## trigonal InN2Y in P3m1
DFT (LDA) results
remark: doubtful
hole mass (harmonic mean over directions): 2.352 m_e

## cubic BN, uniaxial strain ∥ [110]: +2.4%, transverse dimensions constant
DFT-PBEsol results
hole mass (harmonic mean over directions): 0.573 m_e
energy relative to the unstrained cell: 8.790 meV/atom
uniaxial stress, positive in tension: 21.00 GPa

## antifluorite Rb2Te
DFT-PBE results
remark: doubtful
hole mass (harmonic mean over directions): 2.400 m_e

## monoclinic AlCu3In2O6 in C2/m
DFT-PBE results
remark: doubtful
hole mass (harmonic mean over directions): 3.431 m_e

## tetragonal AlB2N2P in I-4m2, (001) plane strained biaxially by +2.4%
DFT-PBEsol results
hole mass (harmonic mean over directions): 0.398 m_e
shear modulus (Hill average): 154.9 GPa
Young's modulus (Hill average): 366.4 GPa
elastic constant C11: 419.1 GPa
elastic constant C12: 25.52 GPa

## O3-CoLiO2, under 10 GPa
DFT-PBEsol results
remark: doubtful
hole mass (harmonic mean over directions): 3.075 m_e

## 3C-CSi, (110) plane strained biaxially by +2%
revPBE+D3 results
hole mass (harmonic mean over directions): 0.503 m_e
energy relative to the unstrained cell: 14.46 meV/atom
mean in-plane stress, positive in tension: 10.58 GPa
experimental value: unstrained CSi (3C, F-43m): hole mass 0.45 m_e

## rhombohedral AsB2Sb in R3m
DFT (r2SCAN) results
hole mass (harmonic mean over directions): 0.210 m_e

## cubic OZn in F-43m
DFT-PBE results
hole mass (harmonic mean over directions): 0.379 m_e
experimental value: OZn (wurtzite, P63mc): hole mass 0.59 m_e

## tetragonal B2NP in I-42d, (110) plane strained biaxially by +0.5%
GLLB-SC results
hole mass (harmonic mean over directions): 1.355 m_e

## cubic CdTe, under 4 GPa
DFT-PBE results
hole mass (harmonic mean over directions): 0.164 m_e
experimental value: CdTe (zincblende, F-43m) at ambient pressure: hole mass 0.66 m_e (77 K)

## cubic Si5Sn3 in P-43m
LAK results
hole mass (harmonic mean over directions): 0.181 m_e

## tetragonal Hg2MgS3 in I-4m2
DFT-PBE results
hole mass (harmonic mean over directions): 0.184 m_e

## zinc-blende SiGe in F-43m, at 0.5 GPa
optB86b-vdW results
hole mass (harmonic mean over directions): 0.145 m_e

## half-Heusler GeHfPt in F-43m
GLLB-SC results
hole mass (harmonic mean over directions): 0.308 m_e

## cubic BiK3, under 1 GPa
DFT (LDA) results
remark: doubtful
hole mass (harmonic mean over directions): 0.782 m_e

## trigonal CaMg2Sb2 in P-3m1
rev-vdW-DF2 results
hole mass (harmonic mean over directions): 0.197 m_e

## wurtzite CdS in P6_3mc, under 3 GPa
DFT-PBEsol results
hole mass (harmonic mean over directions): 0.327 m_e
shear modulus (Hill average): 14.58 GPa
Young's modulus (Hill average): 41.06 GPa
elastic constant C11: 94.97 GPa
elastic constant C12: 67.82 GPa
experimental value: CdS (B4 (α-ZnS type), P63mc) at ambient pressure: C12 52.08 GPa (300 K); CdS (P63mc) at ambient pressure: hole mass 0.8 m_e (density-of-states), C11 86.5 GPa; CdS (hexagonal, P63mc) at ambient pressure: shear modulus 15 GPa (polycrystal, 293 K), Young's modulus 42 GPa (polycrystal, 293 K)

## cubic GeHfNi in F-43m
DFT-PBE results
hole mass (harmonic mean over directions): 0.519 m_e
shear modulus (Hill average): 82.71 GPa
Young's modulus (Hill average): 208.5 GPa
elastic constant C11: 248.7 GPa
elastic constant C12: 93.28 GPa

## rhombohedral Ca3Ga3Ge2H3Sn in R3
GLLB-SC results
hole mass (harmonic mean over directions): 0.109 m_e

## Ba4Se3O in Pm-3m
DFT-PBE results
hole mass (harmonic mean over directions): 1.274 m_e
shear modulus (Hill average): 23.30 GPa
Young's modulus (Hill average): 58.33 GPa
highest zone-centre vibration of the computed cell: 135.1 cm⁻¹
Poisson's ratio (Hill average): 0.252
longitudinal speed of sound in a polycrystal: 3.780 km/s

## KLi2Sb in Fm-3m
DFT (r2SCAN) results
hole mass (harmonic mean over directions): 0.273 m_e

## tetragonal AlGaIn2N4 in P-42m
DFT-PBEsol results
hole mass (harmonic mean over directions): 0.262 m_e
shear modulus (Hill average): 75.99 GPa
Young's modulus (Hill average): 197.2 GPa
elastic constant C11: 219.8 GPa
elastic constant C12: 132.4 GPa

## hexagonal AuO2Sc in P6_3/mmc
AM05 results
hole mass (harmonic mean over directions): 0.689 m_e